At the PBEsol level, Al$_{2}$NiCo (P4/mmm, No. 123) (+3% biaxial strain in the (001) plane, other dimensions held) shows a mean NN distance of 2.504 Å, a shortest center-to-vertex distance in the Ni coordination polyhedron of 2.528 Å and a maximum first-shell Ni–neighbour separation r$_{max}$ of 2.528 Å.
At the PBEsol level, Ni$_{4}$GeSi$_{3}$ (Pm, No. 6) (+2.4% biaxial strain in the (001) plane, other dimensions held) shows a mean NN distance of 2.309 Å, a shortest center-to-vertex distance in the Ni coordination polyhedron of 2.286 Å and a maximum first-shell Ni–neighbour separation r$_{max}$ of 2.833 Å.
According to PET-OMat-S (machine-learned potential), Fe2WMoO8 (P2) has a V/N of 12 Å3/atom.
At the r2SCAN+D3(BJ) level, RuBr3 (P63/mcm) shows an a of 6.456 Å, a c lattice constant of 5.811 Å, a crystal density of 5.397 g/cm^3, a mean NN distance of 2.497 Å, a shortest center-to-vertex distance in the Ru coordination polyhedron of 2.497 Å and a maximum first-shell Ru–neighbour separation r$_{max}$ of 2.497 Å. As measured, RuBr3 (P63/mcm) has a = 6.487, c = 5.859 Å (293 K, diffraction) and a density of 5.3 g/cm³ (hexagonal).
According to LDA, Li2BiNbO6 (R3) (+1% uniaxial strain along [0001]) (remark: doubtful) has a directionally averaged hole effective mass (harmonic mean) of 2.305 m0.
According to MACE-MPA-0 (machine-learned potential), SnZn$_{2}$GeO$_{6}$ (R3, No. 146) has a G$_{H}$ of 40.51 GPa, an E$_{VRH}$ of 111.4 GPa, a C11 of 282.5 GPa, a C12 of 135.5 GPa, a C13 of 78.38 GPa and a C33 of 214.8 GPa.
According to PBE, GaInSc$_{2}$O$_{6}$ (P-3m1, No. 164) (+3% uniaxial strain along [11-20]) has a directionally averaged hole effective mass (harmonic mean) of 0.683 m0, a total energy per atom referenced to zero strain of 1.867 meV per atom and a uniaxial stress (tension positive) of 1.596 GPa.
At the LDA level, Ni (Fm-3m, No. 225) shows a total magnetic moment per atom of 0.6 μB per atom. When Ni (Fm-3m) is measured, the saturation moment per atom is 0.61 μB (fcc, 0 K).
At the PBEsol level, HgZn3S2Te2 (P3m1) (-0.5% biaxial strain in the (0001) plane) shows a lattice strain Δd/d$_{0}$ of the (0001) planes of 0.318 %.
At the MACE-MPA-0 (machine-learned potential) level, NbTi5C2N2 (C2) shows a bulk modulus K of 221 GPa.
At the LDA level, a 2D sheet of Sn$_{3}$CdO$_{4}$ (-1% uniaxial strain in its plane, at right angles to a shortest lattice vector) shows a total energy per atom referenced to zero strain of 0.811 meV per atom and a σ$_{2D}$ (uniaxial, tensile positive) of -0.689 N/m.
At the LDA level, Sb (Pm-3m, No. 221) (at 8 GPa) shows a Fermi-surface average of v$_{F}$ of 16.88 10⁵ m/s.
At the EAM (force field) level, Al$_{2}$CuTi (P4/mmm, No. 123) (on the lattice of CoCuAl2) shows a C11 of 240.8 GPa, a C12 of 63.53 GPa, a C13 of 161.3 GPa, a C33 of 188.1 GPa and a C44 of 84.52 GPa.
According to HSE06, a sheet of AsNbS4 has a computed VBM–CBM gap of 0.0 eV.
At the r2SCAN level, Nb$_{3}$W (P4/mmm, No. 123) (+0.8% biaxial strain in the (100) plane) shows a density of states N(E) averaged over approximately E$_{F}$ ± 0.2 eV of 1.086 states/eV per atom, a total energy per atom referenced to zero strain of 0.727 meV per atom and a direction-averaged in-plane stress σ$_{ip}$ (positive for tension) of 0.885 GPa.
According to PBEsol, AlLaPAs (P3m1, No. 156) has a formation energy from the elements of -0.5 eV atom⁻¹.